When PtCoNi6 (P4/mmm) is calculated with LAK, the computed energy gap is 0.00 eV.

When Ba2HfPbO6 (P4/mmm) is calculated with DFT-PBEsol (remark: doubtful: the gap is so narrow that the bands may be inverted), the electron band mass is 0.17 mₑ.

When HfGe2Si3N8 (Pm) is calculated with MACE-MPA-0 (machine-learned potential) (remark: doubtful: the cell is unstable against strain in DFT), the G_VRH is 64.16 GPa and the Young's modulus E in the Hill approximation is 171.1 GPa.

When RbKNb2O6 (P4/mmm) (uniaxial strain ε = -1.6% along [001]) is calculated with SevenNet-l3i5 (machine-learned potential), the elastic strain energy is 3.937 meV/atom and the σ (uniaxial, tension positive) is -5.923 GPa.

When In6P5As (P3m1) is calculated with MACE-MPA-0 (machine-learned potential), the G_VRH is 26.97 GPa, the Young's modulus E in the Hill approximation is 71.21 GPa, the elastic modulus C11 is 108.8 GPa, the elastic modulus C12 is 48.08 GPa, the elastic modulus C13 is 41.03 GPa and the elastic modulus C33 is 115.8 GPa.

When Hf2Si2SO7 (Cm) is calculated with SCAN, the m_h* (harmonic average over directions) is 1.540 mₑ.

When Au3Ag2In2Sn3 (C2/m) is calculated with DFT-PBEsol, the ρ_calc is 10.25 g/cm3, the average nearest-neighbor distance is 2.785 Å, the lattice parameter along the a axis is 13.64 Å, the lattice parameter b is 4.443 Å, the c is 9.656 Å and the lattice angle β of the conventional cell is 129.6 degrees.

We ran PBE+U on NaCr7O12 (Im-3) and found that its magnetic moment per atom is 0.95 μ_B/atom.

When TaNb3S8 (Cmmm) is calculated with MACE-MPA-0 (machine-learned potential) (remark: without LO-TO splitting), the ω_max(Γ) is 372 cm-1.

We ran PET-OMAD-S (machine-learned potential) on SnSi2Ge3 (P3m1) (+2.4% uniaxial strain along [1-100]) and found that its elastic strain energy is 3.764 meV/atom and its σ (uniaxial, tension positive) is 2.132 GPa.

When W3MoS4Te4 (P3m1) is calculated with PBE+D3(BJ), the atomic volume is 20.4 Å^3/atom.

When In3As2Sb (Imm2) is calculated with DFT-PBE, the lattice parameter along the a axis is 4.485 Å, the lattice parameter b is 13.45 Å, the c is 6.329 Å, the ρ_calc is 5.359 g/cm3 and the average nearest-neighbor distance is 2.709 Å.

When O3-NaVO2 (biaxial ε_∥ = +1.5%, (001) plane) is calculated with DFT (r2SCAN) (remark: not the ground state), the maximum atom-resolved spin moment is 1.852 μB. When unstrained NaVO2 (C2/m) is measured, the ordered moment is 0.98 μB (powder, for V).

We ran Tersoff (force field) on GeSi5 (P3m1) (biaxial ε_∥ = -2%, (0001) plane) and found that its elastic strain energy is 10.97 meV/atom and its mean in-plane stress σ_∥ (positive = tensile) is -4.398 GPa.

When CdSnSeTe (P3m1) is calculated with DFT-PBEsol, the DOS within ~0.2 eV of E_F is 0.059 states/eV per atom.

We ran rev-vdW-DF2 on WMoO6 (P21/m) (uniaxial strain ε = -2.4% along [010]) and found that its m_h* (harmonic average over directions) is 1.748 mₑ, its elastic strain energy is 5.578 meV/atom and its σ (uniaxial, tension positive) is -5.666 GPa.

When a sheet of W2Se3S (-1% in-plane biaxial strain) is calculated with PET-OMAD-S (machine-learned potential), the lowest optical phonon frequency at Γ (imaginary shown as negative) is 99.03 cm-1.

We ran rev-vdW-DF2 on MoVTe2Se2 (P3m1) (+0.5% biaxial strain in the (0001) plane) and found that its DOS within ~0.2 eV of E_F is 0.296 states/eV per atom, its spin polarization around the Fermi energy is -39.24 %, its maximum atom-resolved spin moment is 0.784 μB, its elastic strain energy is 0.586 meV/atom and its mean in-plane stress σ_∥ (positive = tensile) is 0.782 GPa.

When ScAlB2N4 (R3m) is calculated with SCAN, the computed smallest direct gap is 3.044 eV.

We ran rigid-ion Morse (force field) on Mg3Zn2O5 (R-3m) and found that its atomic volume is 9.3 Å^3/atom.

We ran hybrid DFT (HSE06) on γ-cuprous bromide and found that its computed energy gap is 2.18 eV. When it is measured, the band gap is 3.05 eV (zinc blende, 298 K).

We ran PBE+D3(BJ) on BiSbSTe2 (R3m) (-1.2% biaxial strain in the (0001) plane) and found that its atomic volume is 29.1 Å^3/atom.

When Rb12IClBr10 (C2/m) (1.5 GPa) is calculated with DFT (r2SCAN), the distance from iodine to the furthest atom in its first coordination sphere is 4.068 Å and the volumetric strain is -7.057 %.

When HfZr3O8 (I-42m) (biaxial ε_∥ = +1.5%, (110) plane) is calculated with DFT-PBEsol, the lattice strain perpendicular to the (110) planes is -1.174 %.

We ran DFT-PBE on HfZrN2 (C2/m) (-3.6% strain along [010], no Poisson relaxation) and found that its computed energy gap is 0.00 eV.

We ran DFT (r2SCAN) on CrTiMoN3 (P3m1) (constrained to the CrTiZrN3 lattice) and found that its magnetic moment per atom is 0.48 μ_B/atom.

We ran PET-OMat-S (machine-learned potential) on Na3BiO4 (Cmmm) (remark: without LO-TO splitting) and found that its ω_max(Γ) is 530 cm-1.

We ran PET-OMat-S (machine-learned potential) on SnSi7 (P-43m) (+0.5% uniaxial strain along [110]) and found that its elastic strain energy is 0.146 meV/atom and its σ (uniaxial, tension positive) is 0.544 GPa.

When ScB3N4 (P-43m) (constrained to the AlB3N4 lattice) is calculated with DFT-PBEsol, the computed smallest direct gap is 3.575 eV.

When CePrH4 (R-3m) is calculated with DFT-PBEsol, the ρ_calc is 6.036 g/cm3, the average nearest-neighbor distance is 2.326 Å, the lattice parameter along the a axis is 3.813 Å, the c is 18.69 Å and the Pr-site bond length averaged over the 8 nearest neighbours is 2.343 Å.

When ZrVC2 (C2/m) is calculated with DFT (r2SCAN), the DOS within ~0.2 eV of E_F is 0.433 states/eV per atom.

We ran DFT-PBE on Nb2Se5 (I4/mmm) (at 1 GPa) and found that its lattice parameter along the a axis is 6.822 Å, its c is 11.76 Å, its ρ_calc is 3.523 g/cm3, its average nearest-neighbor distance is 2.436 Å, its minimum distance from Se to its nearest neighbors is 2.383 Å and its distance from selenium to the furthest atom in its first coordination sphere is 2.475 Å.